Calculated properties

compound, symmetry, functional, remark, volume [Å³ per atom], expt.
rhombohedral ordered BiTe0.5Se0.5, R-3m, SevenNet-0 (machine-learned potential), doubtful: it relaxed to a cell whose proportions differ from the given one's by over 8%, 31.4, -
monoclinic Ag5CuSn2, Pm, DFT (PBEsol), -, 17.5, -
BaAlSi, P-6m2, PET-OMAD-S (machine-learned potential), -, 26.9, -
beta-Si3N4, -, PBE+D3(BJ), -, 10.5, "volume = 10.39 Å³/atom (150 K, diffraction)"
rocksalt PbSe, Fm-3m, DFT (PBE), -, 30.1, "volume = 28.45 Å³/atom (120 K, diffraction)"
AuZn2, Fm-3m, DFT (PBEsol), -, 17.9, -
B2 KI, -, r2SCAN meta-GGA, -, 39.6, KI (Fm-3m): volume = 43.78 Å³/atom (diffraction)
trigonal Sn2ZnS3, P-3m1, DFT (PBE), -, 22.0, -
orthorhombic TaVMo2P4, Pmm2, PET-OMat-S (machine-learned potential), -, 14.6, -
hexagonal AuScO2, P63/mmc, revPBE, -, 14.5, -
cubic Ge3N4, I-43d, PET-MAD-S 1.6 (machine-learned potential), -, 11.2, -
orthorhombic In3P2As, Imm2, DFT-LDA, -, 25.8, -